Simulation summary

CuFe2CrS5 [P21/c]
functional: DFT-r2SCAN
magnetic moment per atom: 0.00 Bohr magnetons per atom

PaPtSi [P-6m2]
functional: DFT-r2SCAN
volume per atom: 19.5 Å³/atom

Ti2Mn4Pd3 [P4/nmm]
functional: DFT-r2SCAN
magnetic moment per atom: 0.00 Bohr magnetons per atom

Li4Fe3MoO8 [R3m]
functional: DFT-HSE06
theoretical minimum direct band gap: 1.93 eV
ρ: 4.80 g/cm3

Cs2HgTe2 [Ibam]
functional: DFT-PBE
theoretical Eg: 1.45 eV

Cu3Au2O6 [C2]
functional: DFT-r2SCAN
B0: 103 GPa

ordered Mg0.25Hg0.75Se [I-42m]
functional: r²SCAN+rVV10
B0: 52 GPa

Th6GeSi2 [I4/mcm]
functional: DFT-r2SCAN
magnetic moment per atom: 0.00 Bohr magnetons per atom

FeMoO(PO4) [C2/c]
functional: r²SCAN+U
ΔEf: -2.15 eV atom⁻¹

calcite-type AlBO3 [R-3c]
functional: DFT-PBE
B0: 203 GPa
measured: bulk modulus = 207.2 GPa (synchrotron powder XRD in a diamond anvil cell at room temperature)

Sr2Bi [I4/mmm]
functional: DFT-r2SCAN
B0: 27 GPa

D019 Mn3Ga [P63/mmc]
functional: DFT-r2SCAN
magnetic moment per atom: 0.96 Bohr magnetons per atom
measured: saturation moment per atom = 0.015 μB (Ni3Sn type (D0_19), 0 K, from saturation magnetization)

FePdCu [Imm2]
functional: DFT-PBE
magnetic moment per atom: 1.08 Bohr magnetons per atom

Sr4Bi2O [I4/mmm]
functional: r²SCAN+rVV10
ΔEf: -1.74 eV atom⁻¹

Ca2OI2 [R-3m]
functional: DFT-HSE06
theoretical Eg: 3.12 eV

NaHSe [P3112]
functional: DFT-r2SCAN
volume per atom: 21.9 Å³/atom

CoF4 [P-1]
functional: r²SCAN+U
ρ: 3.81 g/cm3

Cs2GeI2Br2 [I4/mmm]
functional: r²SCAN+rVV10
ΔEf: -1.33 eV atom⁻¹

minrecordite CaZn(CO3)2
functional: DFT-r2SCAN
ΔEf: -2.00 eV atom⁻¹

LaZnNTe [P63mc]
functional: DFT-HSE06
theoretical minimum direct band gap: 3.03 eV

LiAl2Cr3O8 [R3m]
functional: r²SCAN+U
ρ: 4.26 g/cm3
energy above the convex hull of competing phases: 16 meV atom⁻¹

EuTiNb2N4 [P-3m1]
functional: DFT-r2SCAN
magnetic moment per atom: 0.88 Bohr magnetons per atom

Ba3TiO5 [I4/mcm]
functional: DFT-r2SCAN
magnetic moment per atom: 0.00 Bohr magnetons per atom

YNi4Sn [F-43m]
functional: DFT-r2SCAN
magnetic moment per atom: 0.00 Bohr magnetons per atom

Tl2GeBr6 [Fm-3m]
functional: rev-vdW-DF2
ΔEf: -0.67 eV atom⁻¹

RbCaCl3 [R-3]
functional: r²SCAN+rVV10
ΔEf: -2.60 eV atom⁻¹

ZrGeTe [P4/nmm]
functional: DFT-r2SCAN
B0: 39 GPa

BaMnPdAs2 [P4/nmm]
functional: DFT-r2SCAN
magnetic moment per atom: 0.00 Bohr magnetons per atom

BaRh6Sb4 [I4mm]
functional: DFT-r2SCAN
theoretical Eg: 0.00 eV

HfAuAl [P4122]
functional: DFT-r2SCAN
ΔEf: -0.56 eV atom⁻¹

FeCr2O7 [C2]
functional: r²SCAN+U
ΔEf: -1.62 eV atom⁻¹

Pb2PtO4 [Pbam]
functional: DFT-r2SCAN
ΔEf: -1.02 eV atom⁻¹